formula, symmetry, system, theory, theoretical band gap [eV], measured
Pb2Rh, I4/mcm, "(101)-oriented surface, 8.8 Å slab", DFT (r2SCAN), 0.00, "bulk Pb2Rh (C16, I4/mcm): band gap = 0 eV (a metal, no gap)"
rhombohedral NbLiO3, R3c, "(11-20)-oriented surface, 5.2 Å slab", HSE06@PBE, 5.44, "bulk NbLiO3 (ferroelectric, congruent, R3c): optical gap = 3.94 eV (UV-VIS absorption)"
BiTaO4, I41/amd, "(110) surface, 10.6 Å film", HSE06@PBE, 4.39, bulk BiTaO4 (phase not stated): band gap = 2.6 eV
AlScN2, -, "(11-20) film, around 8 Å thick, {110} surface in the parent cubic setting, substitutional In on the outermost Al sites", LDA (VWN), 0.23, -
Ca3SrO4, R-3m, "(11-20)-oriented surface, 5.2 Å slab", DFT (PBEsol), 1.40, -
wurtzite AlP, -, -, DFT (LDA), 1.87, AlP (phase not stated): band gap = 2.45 eV (approximate)
PtPdS2, -, "(100) film, film thickness ca. 9 Å, Miller indices {101} in the underlying tetragonal lattice, Se substitution at the outermost S positions", HSE06@PBE, 0.86, -
In2Sc2YN5, Imm2, -, PBEsol0, 2.67, -
InAl5As4Sb2, C222, -, DFT (PBEsol), 0.89, -
HfSSe, P2_1/m, -, GLLB-SC, 1.55, -
W4Se7S, R3m, -, HSE06@PBE, 1.45, -
NbGaO4, C2/m, -, DFT (PBEsol), 3.60, -
Bi2Te3, R-3m, "sheet, 2-layer", WC, 0.51, "Bi2Te3 (R-3m): band gap = 0.5 eV (film, 1 layer, In situ ARPES)"
In2TeSe, R3m, "sheet, 1 layer", PBE+D3(BJ), 1.14, -
tetragonal Cu2S, -, "(001)-oriented surface, 10.4 Å slab", hybrid DFT (HSE06), 2.18, Cu2S (P21/c): band gap = 1.2 eV (p-type)
WTa3O8, C2/m, -, DFT (r2SCAN), 0.00, -
wurtzite HgS, P6_3mc, "(11-20)-oriented surface, 4.2 Å slab", hybrid DFT (HSE06), 2.40, bulk HgS (P3221): band gap = 2.0 eV
Al, -, "(11-20) film, thickness ≈ 10 Å", DFT (PBE), 0.00, -
Hf2SnO6, C222, -, HSE06@PBE, 5.40, -
Cd4TeSe3, P-43m, -, HSEsol, 1.21, -
SiSn, P6_3mc, "(10-10)-oriented surface, H-terminated 11.0 Å slab", HSE06@PBE, 1.34, -
TiZrHf2Mg2O10, Cm, -, DFT (PBE), 3.39, -
MgLiAs, F-43m, -, HSE06@PBE, 1.98, -
GaInN2, -, "(11-20) film, thickness t ≈ 8 Å (ordered-cell indices), Y substitution at the outermost In sites", HSE06@PBE, 2.30, -